Calculated properties

hcp Co [P63/mmc] | optB86b-vdW | magnetic moment 1.58 μB/atom [measured: saturation moment per atom 1.7 μB (bulk)]
CeOs4P12 [Im-3] | HSEsol (remark: in its own antiferromagnetic order) | magnetic moment 0.00 μB/atom
lacunar spinel AlV4S8 [F-43m] | vdW-DF-cx | magnetic moment 0.05 μB/atom
Sc2Al [P63/mmc] | DFT (PBEsol) | magnetic moment 0.00 μB/atom
B2 HfRu [Pm-3m] | PBE+D3 | magnetic moment 0.00 μB/atom
rocksalt CeN | LAK | magnetic moment 0.45 μB/atom
YbAgGe [P-62m] | DFT (PBEsol) | magnetic moment 0.00 μB/atom
PbTaSe2 [P-6m2] | SCAN | magnetic moment 0.00 μB/atom
GdScS3 [Pnma] | r2SCAN+rVV10 (remark: in its own antiferromagnetic order) | magnetic moment 0.00 μB/atom
Ti2Ga [P63/mmc] | revTPSS | magnetic moment 0.00 μB/atom
rocksalt GdAs | optB88-vdW | magnetic moment 3.50 μB/atom
V2CAs MAX phase | OFR2 | magnetic moment 0.00 μB/atom
GdSi [Pnma] | BEEF-vdW (remark: in its own antiferromagnetic order) | magnetic moment 0.00 μB/atom [measured: saturation moment per atom 3.65 μB (single crystal, in a saturating field, 4.2 K, pulsed-field magnetization up to 40 T)]
ZrIr [Pm-3m] | DFT (PBEsol) | magnetic moment 0.00 μB/atom
Sc2Co [I4/mcm] | r2SCAN+D4 (remark: in its own antiferromagnetic order) | magnetic moment 0.00 μB/atom
GdPd3 [Pm-3m] | vdW-DF3-opt2 (remark: in its own antiferromagnetic order) | magnetic moment 0.00 μB/atom [measured: saturation moment per atom 1.75 μB (cubic AuCu3 type, 1.8 K, isothermal magnetisation)]
A15-type V3Ge | r2SCAN+rVV10 | magnetic moment 0.12 μB/atom
Ca2CuO3 [Immm] | optB88-vdW (remark: in its own antiferromagnetic order) | magnetic moment 0.00 μB/atom
NaYbS2 [R-3m] | AM05 (remark: in its own antiferromagnetic order) | magnetic moment 0.00 μB/atom [measured: saturation moment per atom 0.4 μB (in a saturating field, in the basal plane, high-field magnetization)]
pyrite-type NiS2 | vdW-DF2 (remark: in its own antiferromagnetic order) | magnetic moment 0.00 μB/atom
rocksalt SmS, 4f electrons in the valence | DFT-LDA | magnetic moment 2.92 μB/atom
calcite-type VBO3 | PBE+D3 | magnetic moment 0.40 μB/atom [measured: saturation moment per atom 0.362 μB (single crystal, static magnetisation)]
YGa [Cmcm] | revPBE+D3 | magnetic moment 0.00 μB/atom
EuAuSb [P63/mmc] | hybrid DFT (HSE06) | magnetic moment 2.33 μB/atom [measured: saturation moment per atom 2.273 μB (single crystal, in a saturating field, in the basal plane, Isothermal magnetization at 2 K)]
α-MnS | optB88-vdW (remark: in its own antiferromagnetic order) | magnetic moment 0.00 μB/atom
FeOCl [Pmmn] | BLYP (remark: it relaxed far from the starting structure; in its own antiferromagnetic order) | magnetic moment 0.00 μB/atom
Tl2CeP2S7 [P21/c] | optB86b-vdW | magnetic moment 0.08 μB/atom
NdFeO3 perovskite | DFT (PBEsol) (remark: in its own antiferromagnetic order; 4f moments left out) | magnetic moment 0.00 μB/atom
triphylite (LiFePO4) | LAK (remark: in its own antiferromagnetic order) | magnetic moment 0.00 μB/atom [measured: saturation moment per atom 0.6286 μB (orthorhombic olivine, single crystal, in a saturating field, 5 K, pulsed-field magnetization)]
cubic Laves phase ZrCo2 | rev-vdW-DF2 | magnetic moment 0.00 μB/atom
BaGd2ZnO5 [Pnma] | r2SCAN+D4 (remark: in its own antiferromagnetic order) | magnetic moment 0.00 μB/atom
EuZn2P2 [P-3m1] | BLYP | magnetic moment 1.40 μB/atom [measured: saturation moment per atom 1.4 μB (trigonal anti-La2O3 (CaAl2Si2) type, single crystal, in a saturating field, magnetisation versus field)]